First-principles data

1. Mo6Al7 [R-3m], -1% uniaxial strain along [0001]: DFT-r2SCAN unit-cell edge length a 5.036 Å, c-axis length 26.15 Å, mass per unit volume 6.631 g/cc, mean NN distance 2.538 Å, d_min(Mo–first shell) 2.468 Å, maximum distance from Mo to its first-shell neighbors 3.161 Å
2. InGa4As3Bi2 [R3m, No. 160]: DFT-r2SCAN unit-cell edge length a 4.265 Å, c-axis length 52.39 Å, mass per unit volume 6.255 g/cc, mean NN distance 2.559 Å
3. ordered Cs0.5Rb0.5H [P4/mmm, No. 123], -2.4% biaxial strain in the (110) plane: DFT-PBEsol unit-cell edge length a 3.611 Å, c-axis length 7.099 Å, mass per unit volume 3.957 g/cc, mean NN distance 3.052 Å, d_min(Cs–first shell) 3.111 Å, maximum distance from Cs to its first-shell neighbors 3.187 Å
4. In3Al2B3P8 [P222, No. 16]: DFT-r2SCAN unit-cell edge length a 5.217 Å, lattice parameter b 5.261 Å, c-axis length 10.80 Å, mass per unit volume 3.800 g/cc, mean NN distance 2.177 Å, d_min(P–first shell) 2.008 Å
5. Cu4In2Sn [R-3m], at 3 GPa: DFT-r2SCAN unit-cell edge length a 3.141 Å, c-axis length 41.25 Å, mass per unit volume 8.519 g/cc, mean NN distance 2.632 Å, d_min(Cu–first shell) 2.428 Å, maximum distance from Cu to its first-shell neighbors 2.725 Å
6. CaAgSb [Pnma], +1% biaxial strain in the (001) plane: DFT-HSE06 unit-cell edge length a 7.804 Å, lattice parameter b 4.648 Å, c-axis length 8.427 Å, mass per unit volume 5.861 g/cc, mean NN distance 2.976 Å, d_min(Sb–first shell) 2.864 Å [expt.: CaAgSb (Pnma): a = 7.708, b = 4.59, c = 8.393 Å (diffraction, on the paper's own axes)]
7. In3S4 [Cmmm], -2% uniaxial strain along [010]: DFT-r2SCAN unit-cell edge length a 7.839 Å, lattice parameter b 10.45 Å, c-axis length 3.855 Å, mass per unit volume 4.973 g/cc, mean NN distance 2.617 Å, d_min(S–first shell) 2.616 Å
8. ScZrBi [I4/mmm, No. 139], -4.5% biaxial strain in the (110) plane: DFT-r2SCAN unit-cell edge length a 4.221 Å, c-axis length 15.48 Å, mass per unit volume 8.339 g/cc, mean NN distance 2.879 Å, d_min(Bi–first shell) 2.887 Å, maximum distance from Bi to its first-shell neighbors 3.121 Å
9. Ca2AuO2Cl [R-3m, No. 166], -1% biaxial strain in the (0001) plane: DFT-HSE06 unit-cell edge length a 3.726 Å, c-axis length 28.14 Å, mass per unit volume 5.074 g/cc, mean NN distance 2.249 Å, d_min(Ca–first shell) 2.234 Å, maximum distance from Ca to its first-shell neighbors 2.234 Å
10. BaSnO3 [R-3, No. 148]: DFT-HSE06 unit-cell edge length a 5.682 Å, c-axis length 17.31 Å, mass per unit volume 6.257 g/cc, mean NN distance 2.170 Å, d_min(Ba–first shell) 2.542 Å, maximum distance from Ba to its first-shell neighbors 2.890 Å [expt.: BaSnO3 (Pm-3m): density 7.24 g/cm³]
11. Nb5Cr [Cmmm, No. 65], +2% biaxial strain in the (001) plane: DFT-r2SCAN unit-cell edge length a 4.800 Å, lattice parameter b 13.59 Å, c-axis length 3.169 Å, mass per unit volume 8.297 g/cc, mean NN distance 2.695 Å, d_min(Nb–first shell) 2.637 Å
12. Na3CrH6 [C2/m, No. 12]: DFT-HSE06 unit-cell edge length a 9.334 Å, lattice parameter b 5.415 Å, c-axis length 5.426 Å, mass per unit volume 1.866 g/cc, mean NN distance 1.887 Å, interaxial angle β in the conventional cell 124.5 deg